Simulation summary

With r2SCAN, we obtain for beta-iron monoboride (Pnma) a log-log slope of magnetic moment versus volume of 1.43 and a bulk modulus B of 236 GPa. Experimentally, it has a bulk modulus of 248 GPa (powder, X-ray diffraction in a diamond anvil cell to 24 GPa).
With r2SCAN, we obtain for LaCoIn5 (P4/mmm) a log-log slope of magnetic moment versus volume of 7.25 and a bulk modulus B of 63.8 GPa.
Calculations on MnPt6Au (P4/mmm) with r2SCAN yield a log-log slope of magnetic moment versus volume of 0.59 and a bulk modulus B of 231 GPa.
Calculations on LaCo4Zn8 (I4/mmm) with r2SCAN yield a log-log slope of magnetic moment versus volume of 0.85 and a bulk modulus B of 104 GPa.